First-principles data

Compound	Symmetry	System	Theory	Remark	Result	expt.
InGa2AlO6	R3	ε_[1-100] = -4.5%, uniaxial	DFT (PBE)	-	lattice constant c 13.98 Å; density 6.060 g/cm³; mean distance to the nearest neighbour 1.927 Å; shortest distance from Al to its first shell of neighbours 1.884 Å; longest distance from Al to its first shell of neighbours 1.980 Å; mean transverse strain 1.500 %	-
CoNi3Si8	Cmmm	-	DFT (PBEsol)	-	lattice constant a 7.579 Å; lattice constant b 10.67 Å; lattice constant c 3.795 Å; density 4.974 g/cm³; mean distance to the nearest neighbour 2.301 Å; shortest distance from Co to its first shell of neighbours 2.288 Å	-
HfZr3O8	P-4m2	biaxially strained by -2.4% in the (001) plane	DFT (PBE)	-	energy relative to the unstrained cell 23.31 meV/atom; mean in-plane stress, positive in tension -14.17 GPa	-
HfWN2	P-6m2	ε_[0001] = -1.6%, uniaxial	DFT (PBE)	-	volume 10.9 Å³ per atom	-
PbCdTe2	Cm	-	r2SCAN+rVV10	-	hole mass (harmonic mean over directions) 0.557 m_e	-
Sn4GeSi7	Cm	-	r2SCAN+rVV10	-	calculated band gap 0.00 eV	-
Pt3CuAl4	R3	-	EAM (force field)	without LO-TO splitting	top optical phonon 313 cm⁻¹	-
NaBr	Pm-3m	-	PW91	-	volume 25.3 Å³ per atom	NaBr (Fm-3m): volume 26.64 Å³/atom (diffraction)
scheelite-type NaO4I	I41/a	at 12 GPa	GW (G₀W₀@PBE)	-	calculated band gap 3.76 eV	-
GaAs	P63/mmc	-	rVV10	-	lowest optical phonon at the zone centre (negative if imaginary) -129.3 cm⁻¹	-
double perovskite Cs2NaYCl6	-	-	DFT (PBE)	-	shear modulus (Hill average) 9.81 GPa; Young's modulus (Hill average) 24.88 GPa; elastic constant C11 33.97 GPa; elastic constant C12 9.84 GPa; elastic constant C44 8.54 GPa	-
Ge2Si3	C2/m	(001) plane strained biaxially by +2%, remaining dimensions unchanged	DFT (PBEsol)	-	mean electron mass 0.25 electron masses	-
Fe2CoPd	Pmmm	biaxially strained by -1% in the (010) plane	DFT (PBEsol)	-	net moment 1.91 μB per atom	-
ZrC	Fm-3m	in the TiC lattice	SevenNet-l3i5 (machine-learned potential)	-	bulk modulus 582 GPa	unstrained ZrC (cubic, Fm-3m): bulk modulus 223 GPa (polycrystal, 293 K)
V2SSe2	P-3m1	at 1 gigapascals	DFT-LDA	-	net moment 0.62 μB per atom	-
TiSi3O8	Cmmm	(100) plane strained biaxially by -2.4%, remaining dimensions unchanged	DFT (PBEsol)	-	calculated smallest direct gap 1.885 eV	-
Zr4CoHg	I422	-	r2SCAN+rVV10	doubtful: it includes the strain energy of another functional's geometry	energy of formation -0.08 eV per atom	-
infinite-layer SrCuO2	-	-	SevenNet-l3i5 (machine-learned potential)	-	energy of formation -1.72 eV per atom	-
HfGeO4	P-4m2	-	DFT (PBE)	-	volume 10.9 Å³ per atom	HfGeO4 (I41/a): volume 10.34 Å³/atom (diffraction)
InGa4AlP6	R3	-2% biaxial strain in the (0001) plane	DFT (PBEsol)	-	lowest optical phonon at the zone centre (negative if imaginary) 67.21 cm⁻¹; mean electronic relative permittivity 10.11; long-wavelength refractive index (mean over directions) 3.179	-
InAl3AsBi3	Cm	biaxially strained by -2.4% in the (001) plane	DFT (r2SCAN)	-	volume 30.1 Å³ per atom	-
tetragonal Sr2MgWO6	-	biaxially strained by -3.6% in the (001) plane	DFT (PBE)	doubtful	mean electron mass 1.35 electron masses	-
rhombohedral GeSe	-	biaxially strained by +2% in the (0001) plane	GW (G₀W₀@PBE)	doubtful: the gap is so narrow that the bands may be crossed or inverted	calculated smallest direct gap 0.131 eV	unstrained GeSe (Pnma): smallest direct gap 1.15 eV (single crystal, room-temperature absorption)
CoCu	P63/mmc	-	DFT-LDA	-	density of states within about 0.2 eV of the Fermi level 1.166 states/eV per atom; mean Fermi velocity 2.893 10⁵ m/s; spin polarisation near the Fermi level -67.01 %; largest spin moment on one atom 1.533 μB	-
Ni2MnGa	Fm-3m	+1.5% uniaxial strain along [111]	DFT (PBEsol)	-	density of states within about 0.2 eV of the Fermi level 0.676 states/eV per atom; mean Fermi velocity 4.242 10⁵ m/s; spin polarisation near the Fermi level -32.41 %; largest spin moment on one atom 3.313 μB; energy relative to the unstrained cell 2.306 meV/atom; uniaxial stress, positive in tension 4.230 GPa	unstrained Ni2MnGa (L2_1, Fm-3m): ordered moment 2.74 μB (for Mn, extrapolated to 0 K, polarised neutron scattering)
PbHgSe2	R3m	-	HSE06@PBE	-	calculated smallest direct gap 1.106 eV	-
IrPdGeSi	Pmn21	-	DFT (PBEsol)	-	volume 14.9 Å³ per atom	-
Ge3SeTe2	C2/m	-	PET-OMat-S (machine-learned potential)	-	lowest optical phonon at the zone centre (negative if imaginary) -99.41 cm⁻¹	-
CuC5N3H4S	P21	-	r2SCAN+D3(BJ)	-	hole mass (harmonic mean over directions) 1.663 m_e	-
Sc2TeSe	P3m1	biaxially strained by +1.6% in the (0001) plane	r2SCAN+D3(BJ)	doubtful: the average over energy may be far from the value at the Fermi level itself, and can even change the other way	density of states within about 0.4 eV of the Fermi level 0.559 states/eV per atom	-
demicheleite-(Cl) (BiSCl)	Pnma	-	DFT-LDA	-	mean electron mass 0.71 electron masses	-
YSc3Al3N7	R3m	-	PET-OMAD-S (machine-learned potential)	without LO-TO splitting	top optical phonon 703 cm⁻¹	-